{"compound": "SrCaRe2Bi4", "space_group": "P4mm", "method": "rSCAN", "remark": "doubtful: it includes the strain energy of another functional's geometry", "formation energy from the elements [eV per atom]": 0.05}
{"compound": "NiCu2Al", "space_group": "F-43m", "method": "SevenNet-0 (machine-learned potential)", "formation energy from the elements [eV per atom]": -0.29}
{"compound": "YScBN3", "space_group": "I4mm", "method": "PET-OMAD-S (machine-learned potential)", "formation energy from the elements [eV per atom]": -0.80}
{"compound": "GeSb2Se4", "space_group": "I-4m2", "method": "RPBE", "formation energy from the elements [eV per atom]": -0.13}
{"compound": "In3AlB2N6", "space_group": "P31m", "method": "PBE", "formation energy from the elements [eV per atom]": -0.06}
{"compound": "LiPd7", "space_group": "Fm-3m", "method": "PET-OMAD-S (machine-learned potential)", "formation energy from the elements [eV per atom]": -0.16}
{"compound": "Pd2InAl3", "space_group": "Fmm2", "method": "PBEsol", "formation energy from the elements [eV per atom]": -0.49}
{"compound": "W3Pd2Si4", "space_group": "C2/m", "method": "TPSS", "remark": "doubtful: it includes the strain energy of another functional's geometry", "formation energy from the elements [eV per atom]": -0.05}
{"compound": "InGa2Sb3", "space_group": "P3m1", "method": "r2SCAN", "formation energy from the elements [eV per atom]": -0.20}
{"compound": "V10Pb3Si3", "space_group": "P-62m", "method": "PBE", "remark": "doubtful: it includes the strain energy of another functional's geometry", "formation energy from the elements [eV per atom]": 0.14}
{"compound": "Nd3Mn8Ge4", "space_group": "P6_3mc", "method": "PBE", "formation energy from the elements [eV per atom]": -0.30}
{"compound": "Ba2Mn3F10", "space_group": "C2/m", "method": "PBE+U", "formation energy from the elements [eV per atom]": -3.45}
{"compound": "ScYAl2O6", "space_group": "R32", "method": "RPBE", "remark": "doubtful: it includes the strain energy of another functional's geometry", "formation energy from the elements [eV per atom]": -2.98}
{"compound": "LiScSe2", "space_group": "Imma", "method": "SevenNet-l3i5+D3(BJ) (machine-learned potential)", "formation energy from the elements [eV per atom]": -1.64}
{"compound": "ZrTi3O8", "space_group": "P-4m2", "method": "LDA", "formation energy from the elements [eV per atom]": -3.47}
{"compound": "ZrSiS", "space_group": "P4/nmm", "method": "PBEsol", "formation energy from the elements [eV per atom]": -1.34}
{"compound": "In3Ge", "space_group": "Fm-3m", "method": "LDA", "formation energy from the elements [eV per atom]": 0.11}
{"compound": "Cu3Au-type TaIr3", "method": "PBEsol", "formation energy from the elements [eV per atom]": -0.69}
{"compound": "Nb2Si2CGe3", "space_group": "Amm2", "method": "PBE", "formation energy from the elements [eV per atom]": 0.49}
{"compound": "W4Mo3N7", "space_group": "P-6m2", "system": "P-6m2 order with 14% unlike pairs", "method": "PET-OMat-S (machine-learned potential)", "formation energy from the elements [eV per atom]": -0.30}
{"compound": "Sn2Pb3Ge5", "space_group": "I-4m2", "method": "RPBE", "remark": "doubtful: it includes the strain energy of another functional's geometry", "formation energy from the elements [eV per atom]": 0.19}
{"compound": "K4HI3", "space_group": "P4/mmm", "method": "PBE+D3(BJ)", "remark": "doubtful: it includes the strain energy of another functional's geometry", "formation energy from the elements [eV per atom]": -1.31}
{"compound": "Na9Si4", "space_group": "Cmcm", "method": "r2SCAN", "formation energy from the elements [eV per atom]": 0.03}
{"compound": "La3Ga2Al2Cl", "space_group": "Cm", "method": "RPBE", "remark": "doubtful: it includes the strain energy of another functional's geometry", "formation energy from the elements [eV per atom]": -0.91}
{"compound": "Sc2Ge2Te5", "space_group": "P-3m1", "method": "PBE+D2", "remark": "doubtful: it includes the strain energy of another functional's geometry", "formation energy from the elements [eV per atom]": -0.66}
{"compound": "Sc3LaN", "space_group": "Pm-3m", "method": "LDA", "formation energy from the elements [eV per atom]": -0.67}
{"compound": "YTaO4", "space_group": "P-4m2", "method": "r2SCAN", "formation energy from the elements [eV per atom]": -3.36, "experiment": "YTaO4 (M' monoclinic, P2/c): formation enthalpy -3.571 eV/atom (powder, 298 K, oxide melt solution calorimetry with literature oxide enthalpies)"}
{"compound": "Ba2ZrSnSe6", "space_group": "P4/mmm", "method": "PBEsol", "formation energy from the elements [eV per atom]": -1.21}
{"compound": "Ga2AlPAs2", "space_group": "I-4m2", "method": "PET-MAD-S 1.6 (machine-learned potential)", "formation energy from the elements [eV per atom]": -0.52}
{"compound": "Ta2NiO5", "system": "sheet", "method": "PBEsol", "formation energy from the elements [eV per atom]": -2.22}
{"compound": "PbCdZrTe4", "space_group": "R3m", "method": "SevenNet-l3i5 (machine-learned potential)", "formation energy from the elements [eV per atom]": -0.49}
{"compound": "ScInN2", "space_group": "R-3m", "method": "PBEsol", "remark": "doubtful: it includes the strain energy of another functional's geometry", "formation energy from the elements [eV per atom]": -0.96}